Simulation summary

## calcite-type gallium borate, keeping the IrBO3 lattice
HSE06 results
strong-absorption edge at α = 10 × 10⁴ cm⁻¹: 7.259 eV
reflectance at 589 nm: 7.794 %
RI at 589 nm: 1.775
k at 589 nm: 0.000
RI at 193 nm: 2.044
k at 193 nm: 0.071

## LiNbO2 in P63/mmc, -3.6% uniaxial strain along [11-20]
HSE06 results
calculated smallest direct gap: 2.234 eV
hole effective mass (harmonic mean over directions): 0.683 m0
strain energy: 18.26 meV atom⁻¹
tension-positive uniaxial stress: -17.28 GPa

## silane in I-43m
HSE06+D3 results
calculated bandgap: 8.26 eV

## CaLa2ZrO6 in R-3
vdW-DF-cx results
mean atomic volume: 14.7 A^3/atom

## Cs2KRbS6 in Cm
PBEsol results
lowest Γ-point phonon frequency excluding acoustic modes (imaginary reported as negative): 39.98 cm-1
mean electronic dielectric constant ε_∞: 4.135
n_∞ (orientational average): 2.034

## W3Co2Al3 in P-62m, -1.2% equibiaxial strain in (11-20)
EAM (force field) results
remark: doubtful: the cells may differ in a second way, such as a distortion that only some of them made, so their differences needn't come from the stated change
strain energy: -47.42 meV atom⁻¹
mean biaxial stress (tension positive): 4.808 GPa

## YGe3 in Cmcm
r2SCAN results
maximum distance from Y to its first-shell neighbors: 3.256 Å

## Ti7FeN2 in Fm-3m
HSE06 results
remark: not the ground state
near-Fermi-level density of states (DOS, window half-width ≈ 0.2 eV): 0.486 states/eV per atom
electron spin polarization in an energy window around E_F: 28.26 %
highest spin magnetic moment among all atomic sites: 3.299 μB

## SbInPAs in R3m
r2SCAN results
calculated bandgap: 0.00 eV

## Sc4BiSe3 in I4/mmm
HSE06 results
near-Fermi-level density of states (DOS, window half-width ≈ 0.2 eV): 0.410 states/eV per atom
Voigt–Reuss–Hill shear modulus: 41.96 GPa
Young's modulus (Voigt–Reuss–Hill average): 107.4 GPa
stiffness matrix element C11: 182.2 GPa
stiffness matrix element C12: 31.06 GPa
stiffness matrix element C13: 27.54 GPa

## La2Fe17 in R-3m, +1% biaxial strain in the (0001) plane
HSE06 results
calculated bandgap: 0.00 eV

## Ga4AlB3Sb8 in Pmm2
r2SCAN results
mean atomic volume: 24.7 A^3/atom

## palladium
r2SCAN results
mean atomic volume: 15.0 A^3/atom
measured: volume 14.71 Å³/atom (diffraction)

## BeMn3Te4 in P-4m2
HSE06 results
remark: not the ground state
calculated bandgap: 1.47 eV

## BeCd3S4 in I-42m, +2% axial strain in the [110] direction
PET-OMAD-S (machine-learned potential) results
mean atomic volume: 21.6 A^3/atom

## La4Co2Cu in R-3m
WC results
mean atomic volume: 23.6 A^3/atom

## Ir2Co3Rh in Pmm2
PBEsol+DMFT results
maximum long-time d-shell magnetic moment in the paramagnetic phase: 0.860 μB
max. d-shell μ_inst: 1.688 μB
quasiparticle mass enhancement: 1.854

## CaInVF6 in P312
LDA+U results
highest spin magnetic moment among all atomic sites: 1.843 μB

## Sr2Pd3Ag4 in Fmmm
LDA results
calculated bandgap: 0.00 eV

## mercuric fluoride in Pnma
PBEsol results
mean atomic volume: 13.0 A^3/atom
measured: HgF2 (Fm-3m): volume 14.17 Å³/atom (diffraction)

## Mg2In4AlZnSn4 in I222
r2SCAN results
maximum distance from In to its first-shell neighbors: 3.353 Å

## HfZrFe4 in P-3m1
PBEsol results
formation energy per atom: -0.33 eV atom⁻¹

## In8P3Sb5 in C222
r2SCAN results
unit cell dimension a: 3.202 Å
b-axis length: 7.864 Å
lattice parameter c: 31.78 Å
ρ_calc: 6.724 g cm⁻³
nearest-neighbor distance averaged over all atoms: 2.878 Å

## C8H8BrNTe2 in P21
rVV10 results
near-Fermi-level density of states (DOS, window half-width ≈ 0.4 eV): 0.098 states/eV per atom